Computed values

HSE06@PBE run on Cs3SbAsI9 (space group P3m1) finished: calculated band gap Eg = 2.1 eV
r2SCAN+rVV10 run on trigonal MoS3SnTe (space group P3m1) finished: calculated band gap Eg = 0.0 eV
vdW-DF-cx run on monoclinic Na2NiO2 (space group P2_1/m) finished: calculated band gap Eg = 0.4 eV
GW (G0W0@PBE) run on tetragonal MgO2Zn (space group P-4m2), +1.2% biaxial strain in the (001) plane finished: calculated band gap Eg = 3.6 eV; vs experiment: MgO2Zn (alloy, P63mc): band gap 4.5 eV (film)
HSE06@PBE run on cubic Cs2F6Pd (space group Fm-3m), on the lattice of Rb2PdF6 finished: calculated band gap Eg = 4.3 eV
DFT (r2SCAN) run on tetragonal O9Pb3Ti2Zr (space group P4/mmm) finished: calculated band gap Eg = 2.0 eV
HSE06@PBE run on zincblende gallium phosphide finished: calculated band gap Eg = 2.3 eV; vs experiment: band gap 2.25 eV (p-type)
DFT (PBEsol) run on RuAg (space group Cmmm), at 6 GPa finished: calculated band gap Eg = 0.0 eV
DFT (PBE) run on chalcopyrite BeSiN2 (space group I-42d), at 2.5 GPa finished: calculated band gap Eg = 3.6 eV
DFT (PBE) run on tetragonal O6PbSrTi2 (space group I-42m), on the lattice of SrCaTi2O6 finished: calculated band gap Eg = 1.8 eV; vs experiment: Pb0.5Sr0.5TiO3 (alloy): optical gap 3.55 eV (film)
SCAN run on H2Mg2SiO5 (space group Imm2), +2% biaxial strain in the (001) plane finished: calculated band gap Eg = 4.9 eV
DFT (PBE) run on PdCu4Al4Sn (space group Cm), +1.5% biaxial strain in the (001) plane, other dimensions held finished: calculated band gap Eg = 0.0 eV